- TiSi2O6 (No. 21), -2.4% strain along [010], no Poisson relaxation: rigid-ion Morse (force field) ΔE vs. the undeformed cell 4.446 meV atom⁻¹, σ (uniaxial, tension positive) -3.772 GPa
- Al2YLaO6 (No. 155), (0001) in-plane biaxial strain of +2.4%, no out-of-plane cell relaxation: PBE0@PBE calculated energy band gap 7.44 eV
- ZrLi2TeO6 (No. 146), (0001) biaxial strain, ε = +0.8%: PBE wavenumber of the lowest-lying optical phonon at the Brillouin zone centre (negative if imaginary) 160.0 1/cm, average high-frequency dielectric constant 4.371, mean long-wavelength refractive index 2.091
- ordered CdS0.25Se0.25Te0.5 (No. 156): MACE-MPA-0 (machine-learned potential) K0 37 GPa
- ordered CdSe0.75Te0.25 (No. 156): HSE06@PBE calculated energy band gap 0.83 eV
- Li2TaNbO6 (R3): LDA (remark: doubtful: it includes the strain energy of another functional's geometry) enthalpy of formation -2.94 eV/atom
- NbYO4 (No. 4): PBEsol mh* (harmonic average over directions) 1.758 m0
- ordered Ba0.5Sr0.5TiO3 (No. 8): PBEsol minimum first-shell coordination distance d_min of Sr 2.667 angstrom, largest Sr–ligand distance in the first coordination shell 2.896 angstrom
- Al6Pt3Co (No. 156): PBEsol enthalpy of formation -0.86 eV/atom
- ordered RbCl0.6Br0.4 (No. 71), (001) biaxial strain, ε = +1%: PBEsol lattice constant a 4.741 angstrom, unit cell dimension b 6.737 angstrom, c lattice constant 23.37 angstrom, crystallographic density Dx 3.086 g/cm^3, mean distance to the closest neighbouring atom 3.296 angstrom, minimum first-shell coordination distance d_min of Rb 3.265 angstrom
- CoPdGe2 (Pmn21), +3% uniaxial strain along [100], other dimensions held: rSCAN near-Fermi-level density of states (DOS, window half-width ≈ 0.2 eV) 0.311 states/eV per atom, ΔE vs. the undeformed cell 6.545 meV atom⁻¹, σ (uniaxial, tension positive) 4.995 GPa
- In4SeS3 (P1): PET-OMAD-S+D3(BJ) (machine-learned potential) enthalpy of formation -0.58 eV/atom
- ZnMnTe2 (Pmmm): HSE06 largest atomic spin magnetic moment 4.357 Bohr magnetons
- CsCa2Nb3O10 (P4/mmm): PBE average volume per atom 15.0 Å³ per atom
- PtSiCSn (R3m), at 16 GPa: rev-vdW-DF2 lattice constant a 3.012 angstrom, c lattice constant 21.51 angstrom, crystallographic density Dx 10.44 g/cm^3, mean distance to the closest neighbouring atom 2.039 angstrom, minimum first-shell coordination distance d_min of Sn 2.167 angstrom, largest Sn–ligand distance in the first coordination shell 2.167 angstrom
- ReMo3S8 (No. 44), (010) biaxial strain, ε = +0.5%: GFN1-xTB (tight binding) (remark: doubtful: it relaxed to a cell whose proportions differ from the given one's by over 8%) average volume per atom 17.9 Å³ per atom
- Sc2YN3 (No. 12): PET-OMat-S (machine-learned potential) average volume per atom 12.6 Å³ per atom
- ordered GaSe0.5S0.5, free-standing 2D crystal, +1% equibiaxial in-plane strain: r²SCAN VBM depth below vacuum 6.21 eV
- SiSe2 (P21/c): HSE06 calculated energy band gap 2.95 eV; vs experimental value: SiSe2 (phase not stated): band gap = 2.4 eV
- ordered Ge0.5Si0.5C (No. 187): r2SCAN+rVV10 K0 88 GPa
- ilmenite TiFeO3 (R-3), +2.4% biaxial strain in the (0001) plane: PBE perpendicular strain ε⊥ along the (0001) normal -2.321 %
- Se (P3121): PBE+D3 K0 20 GPa; vs experimental value: bulk modulus = 8.3 GPa (298 K)
- SrNiO2 (Cmcm), spins alternating (001) planes: PBEsol crystallographic density Dx 5.418 g/cm^3, mean distance to the closest neighbouring atom 2.013 angstrom
- SnPbAs2 (No. 187): LDA crystallographic density Dx 6.835 g/cm^3, mean distance to the closest neighbouring atom 2.790 angstrom, lattice constant a 4.832 angstrom, c lattice constant 5.717 angstrom, average distance from the As site to its 5 nearest neighbors 2.817 angstrom
- Ba2CaWO6 (I4/m), -4.5% biaxial strain in the (110) plane, other dimensions held: vdW-DF calculated energy band gap 2.83 eV; vs experimental value: unstrained Ba2CaWO6 (I4/m): optical gap = 3.6 eV (at room temperature, from the onset of optical absorption)
- AgK5Se3 (No. 189): PBEsol calculated lowest direct band-gap energy E_dir 1.116 eV
- VInO4 (No. 65): r²SCAN (remark: doubtful: it includes the strain energy of another functional's geometry) enthalpy of formation -2.12 eV/atom
- BiF3 (P63/mmc): PBE energy relative to the Pnma phase 61.50 meV atom⁻¹
- NiO (No. 131), ε_[100] = -1%, uniaxial: r²SCAN ΔE vs. the undeformed cell 0.841 meV atom⁻¹, σ (uniaxial, tension positive) -2.786 GPa
- 1T-SnS2, (0001) biaxial strain, ε = -1.6%: r2SCAN+D3(BJ) ΔE vs. the undeformed cell 6.428 meV atom⁻¹, average in-plane stress (tensile positive) -2.799 GPa
- AlIn3Sc2N6 (No. 38): PBEsol average volume per atom 11.5 Å³ per atom
- CdCl2, free-standing 2D crystal, +3% in-plane uniaxial strain perpendicular to the shortest lattice vector: PBE wavenumber of the lowest-lying optical phonon at the Brillouin zone centre (negative if imaginary) 112.5 1/cm